Computed values

crystal  symmetry  system  method  remark  result  lab value
Ca2V2O5  Pbam  +1.2% uniaxial deformation along [100]  DFT-PBE  not the ground state  first-shell O bond distance (max.) 1.963 Å; average Poisson strain -0.373 %  -
CuAlCr4S8  F-43m  -  DFT-PBEsol  -  net magnetization 0.86 Bohr magnetons per atom  -
wurtzite SiGe  -  -  DFT-PBEsol  -  ΔE relative to Imm2 17.03 meV atom⁻¹  -
Ba2ZrSnO6  P4/mmm  -  rigid-ion Morse (force field)  -  Hill-averaged shear modulus G_H 97.80 GPa; Hill-averaged Young's modulus 245.3 GPa; elastic constant C11 292.9 GPa; elastic constant C12 112.6 GPa; elastic constant C13 89.91 GPa; elastic constant C33 324.2 GPa  -
gamma-iron(II) orthosilicate  Fd-3m  -  DFT-PBEsol  -  volume per atom 9.8 Å3/atom  volume = 9.98 Å³/atom (296 K, diffraction)
SrPbTi2O6  P4/mmm  -3% uniaxial deformation along [001]  DFT-PBE  -  strain-induced change in total energy 9.358 meV atom⁻¹; stress along the uniaxial loading direction (positive for tension) -8.371 GPa  -
GeInSbS4  I-4m2  same cell size and shape as GeBiSbS4  DFT-PBE  -  D(E) averaged from about 0.2 eV below to about 0.2 eV above E_F 0.143 states/eV per atom  -
ScInGaN3  Imm2  (001) biaxial strain, ε = +2.4%  DFT-PBEsol  -  strain-induced change in total energy 7.015 meV atom⁻¹; average in-plane normal stress (+ tensile, − compressive) 3.380 GPa  -
PbSbAsO6  P312  (0001) biaxial strain, ε = +1.2%  DFT-HSE06  -  calculated E_g (direct) 3.433 eV  -
TlMnGe2O6  C2/c  -  PBE+U  -  net magnetization 0.40 Bohr magnetons per atom  -
PbZnF4  Cmc21  -  HSE06@PBE  -  calculated E_g (direct) 6.376 eV  -
HgZnSe2  P3m1  -  Stillinger-Weber (force field)  -  volume per atom 25.3 Å3/atom  -
LiAgNi2O4  P63/mmc  -  PBE+U  -  E_f -1.07 eV per atom  -
Cd3Pb2SiCl18  -  ultrathin sheet, same cell size and shape as Zn3Pb2SiCl18  DFT-r2SCAN  -  calculated E_g (direct) 1.871 eV  -
BaBrI  P3m1  -  rev-vdW-DF2  -  crystallographic density D_x 4.170 g/cm3; mean NN distance 3.310 Å; cell length a 5.043 Å; c 6.221 Å; avg. NN distance at the Ba site (6 neighbors) 3.353 Å  BaBrI (Pnma): density = 5.2 g/cm³ (single crystal, Eu-doped)
Cd8S3Se3Te2  P4mm  -  revTPSS  doubtful: it includes the strain energy of another functional's geometry  E_f -0.41 eV per atom  -
WPb2  P6222  on the lattice of WSn2  DFT-PBE  without LO-TO splitting  highest Γ-point phonon frequency 176 cm-1  -
NbWS2Se2  P3m1  +2% biaxial strain in the (0001) plane  DFT-r2SCAN  -  D(E) averaged from about 0.2 eV below to about 0.2 eV above E_F 0.468 states/eV per atom  -
cesium hexaiodozirconate  Fm-3m  (001) biaxial strain, ε = +0.8%  DFT (LDA)  -  strain-induced change in total energy 0.378 meV atom⁻¹; average in-plane normal stress (+ tensile, − compressive) 0.173 GPa  -
SrEu2As4  Fdd2  -  PBE+U  -  net magnetization 2.00 Bohr magnetons per atom  -
cubic calcium titanium trioxide  -  (001) biaxial strain, ε = +1%  DFT-PBE  -  strain-induced change in total energy 2.523 meV atom⁻¹; average in-plane normal stress (+ tensile, − compressive) 3.577 GPa  -
NbWSSe3  P3m1  -  DFT-r2SCAN  doubtful: it includes the strain energy of another functional's geometry  E_f -0.83 eV per atom  -
HfFeSn  Pnma  -  DFT-PBE  -  net magnetization 0.00 Bohr magnetons per atom  -
HfZr2CN2  C2  -  DFT-PBEsol  -  D(E) averaged from about 0.4 eV below to about 0.4 eV above E_F 0.276 states/eV per atom  -
MoTiCN  P4/mmm  -  DFT-PBEsol  -  D(E) averaged from about 0.2 eV below to about 0.2 eV above E_F 0.491 states/eV per atom; average Fermi velocity 6.339 10⁵ m/s  -
AuFeV2O7  C2  -  PET-OMat-S (machine-learned potential)  -  volume per atom 13.6 Å3/atom  -
Ti3VC2N2  Cm  (001) biaxial strain, ε = -3.6%  r2SCAN+rVV10  -  D(E) averaged from about 0.2 eV below to about 0.2 eV above E_F 0.383 states/eV per atom  -
ZrTiPb2  Pmma  +2% uniaxial deformation along [100]  DFT (LDA)  -  cell length a 8.428 Å; length of lattice vector b 4.064 Å; c 5.007 Å; crystallographic density D_x 10.72 g/cm3; mean NN distance 2.929 Å; minimum distance from Ti to its nearest neighbors 2.929 Å  -
Zr2Sn2Te3Se5  -  ultrathin sheet, same cell size and shape as Zr2Ti2Te3Se5  DFT-PBE  -  D(E) averaged from about 0.2 eV below to about 0.2 eV above E_F 0.219 states/eV per atom  -
lithium bismuthate  R-3c  -  DFT-PBEsol  -  conduction-band effective mass 0.54 m0  -
GeBi3SbTe7  P3m1  -  rev-vdW-DF2  -  conduction-band effective mass 0.11 m0  -
NbZr3O8  Pmmm  -  DFT-PBEsol  -  lowest optical phonon frequency at Γ (imaginary shown as negative) -172.5 cm-1  -